Simulation summary

At the PBE level, V3Pt (Pm-3m) shows an E_f of -0.24 eV atom⁻¹.
According to PBEsol, HfO2: monoclinic HfO2 with 1 C and 2 N added, and 2 O removed, structure b21599 has an energy referenced to the starting point of -0.99 eV.
According to PBEsol rigid separation, TaC on 2.5 nm HfO2 and 0.5 nm SiO2, oxygen plane with 3 N, contact plane with 4 V has a work of separation of 6.89 J/m2.
According to r2SCAN, Rh3Ce (Pm-3m) has a magnetic moment per atom of 0.00 μ_B/atom.
At the r2SCAN level, Al3AuIr5Zr (113) (P4/mmm) shows an E_surf of 2.45 J/m2.
At the r²SCAN+rVV10 level, Pd3YSe4 (211) (Pm-3n) shows an E_surf of 0.84 J/m2.
At the r2SCAN level, Cs2MgH4 (I4/mmm) shows a V/N of 19.6 Å³/atom. Experiment gives Cs2MgH4 (Pnma) a volume of 23.59 Å³/atom (diffraction).
At the r2SCAN level, Cu: the Cu(111) surface with 3 O added, structure f97b16 shows an energy referenced to the starting point of -0.27 eV.